HSE06 gives a two-dimensional (2D) nanosheet of VHfS3Se (cell parameters taken from HfSnS3Se) a maximum site-projected spin moment of 1.220 μB.
PBE+U predicts that Na2Co2Si2O7 (space group Ama2) has a maximum site-projected spin moment of 2.690 μB.
Experimentally, Mn3O4 (I41/amd) has an ordered moment of 4.65 μB (for Mn, the largest, on the Mn²⁺ site, at 4.2 K, by neutron diffraction). PBE+U gives Mn3O4 (trimanganese tetroxide) (space group Fdd2, No. 43) (uniaxial [001] strain of -2.4%) a maximum site-projected spin moment of 4.522 μB.
Measurements on NiMnCa3O6 (R-3c) find an ordered moment of 2.2 μB (for Mn, neutron powder diffraction). PBE+U predicts that NiMnCa3O6 (space group R-3c, No. 167) has a maximum site-projected spin moment of 3.030 μB.
HSEsol predicts that BaRuO3 (barium ruthenium trioxide) (space group Imma, No. 74) (cell parameters taken from SrRuO3) has a maximum site-projected spin moment of 1.221 μB.
In the lab, NiO (R-3m) shows an ordered moment of 2 μB (rhombohedral, for Ni, neutron diffraction). LDA gives NiO (nickel monoxide) (space group R-3m, No. 166) a maximum site-projected spin moment of 1.178 μB.
LDA (VWN) gives BiPrSe2Cl2 (space group P4mm, No. 99) a maximum site-projected spin moment of 1.997 μB.
Experiment gives NiWO4 (P2/c) an ordered moment of 2.25 μB (for Ni, by neutron diffraction, on a single crystal). r²SCAN gives NiWO4 (space group P2/c) a maximum site-projected spin moment of 1.680 μB.
PBE+U gives Fe8ZnCr3O16 (space group P-4m2, No. 115) a maximum site-projected spin moment of 4.270 μB.
In experiments on Ba2NiWO6 (Fm-3m), the ordered moment is 2.3 μB (perovskite, for Ni, neutron diffraction). mBJ gives Ba2NiWO6 (barium nickel tungstate) (space group Fm-3m, No. 225) a maximum site-projected spin moment of 1.813 μB.
PBEsol gives a two-dimensional (2D) nanosheet of TiBr3 (titanium(III) bromide) (+0.75% in-plane biaxial strain) a maximum site-projected spin moment of 0.744 μB, a strain energy of 0.254 meV/atom and an avg. in-plane σ_2D (tension > 0) of 0.263 N/m.
PBE+U gives FeMnBO4 (space group Pnma, No. 62) a maximum site-projected spin moment of 4.600 μB.
In the lab, FePO4 (Pnma) shows an ordered moment of 4.15 μB (for Fe, at 2 K, by neutron diffraction, on a powder). PBE predicts that FePO4 (space group Cmcm) has a maximum site-projected spin moment of 3.995 μB.
Measurements on MnTe (NiAs type, P63/mmc) find an ordered moment of 5 μB (for Mn). r²SCAN gives MnTe (space group I-4m2) a maximum site-projected spin moment of 4.343 μB.
In the lab, unstrained LiFePO4 (olivine, Pnma) shows an ordered moment of 3.8 μB (for Fe, neutron diffraction). PBEsol predicts that olivine lithium ferrophosphate (-1% equibiaxial strain in (001)) has a maximum site-projected spin moment of 3.579 μB, a strain energy of 1.557 meV/atom and an average of the two in-plane principal stresses (tension taken as positive) of -2.107 GPa.
r²SCAN predicts that Ni2Sn2O7 (space group Fd-3m) has a maximum site-projected spin moment of 1.110 μB.